Within PET-OMat-S (machine-learned potential), MgYZn2Pb (space group I-4m2) is found to have a B_0 of 55 GPa.

ordered Ge0.5Si0.5O2 (space group Cmmm) (-2% biaxial strain in the (001) plane) was studied in HSE06, where its calculated minimum vertical band gap equals 5.593 eV.

Within rSCAN, ScZr2MgN (space group P4/mmm) is found to have a calculated band gap of 0.0 eV.

Within HSE06+D3(BJ), VN2S6 (space group R3) (+0.75% biaxial strain in the (0001) plane) is found to have a calculated band gap of 0.0 eV.

InAl3AsSb3 (space group R3m) was studied in r2SCAN (remark: doubtful), where its lattice thermal conductivity in the c direction at 300 K equals 8.440 W/(m·K).

vanadium aluminum carbide (V2AlC) (space group R-3m) was studied in PBEsol, where its mean atomic volume equals 12 Å^3/atom.

Within PBEsol, Rb3LuBr4Cl2 (space group P-1) is found to have a B_0 of 13 GPa.

Sb4S5 (space group P21) (at 1 GPa) was studied in rVV10, where its lowest optical phonon frequency at Γ (imaginary shown as negative) equals 27.48 cm^-1.

Ta4AuIn3 (space group P4/mmm) was studied in optB88-vdW, where its electronic DOS in a window of about ±0.2 eV centered on the Fermi energy equals 0.574 states/eV per atom.

Within PBEsol+D3, NaSr2LaSe4 (space group P2/m) is found to have a formation energy per atom of -2.0 eV per atom.

RuAsP (space group Pmn21) was studied in rev-vdW-DF2, where its electron effective mass equals 0.73 mₑ.

TiS2 (space group Pbcn) was studied in HSE06, where its mean atomic volume equals 19 Å^3/atom. Measurements on TiS2 (C2/m) find a volume of 39.12 Å³/atom (diffraction).

Within PET-OMat-S (machine-learned potential), MgAu5 (space group P-62m) is found to have a formation energy per atom of -0.3 eV per atom.

Within r2SCAN+rVV10, LiFeHf2O6 (space group R3) (remark: doubtful) is found to have an electron effective mass of 4.66 mₑ.

Within LAK, W2MoB2 (space group P4/mbm) is found to have a formation energy per atom of -0.3 eV per atom.

PtAg (space group P63/mmc) was studied in revTPSS, where its calculated band gap equals 0.0 eV.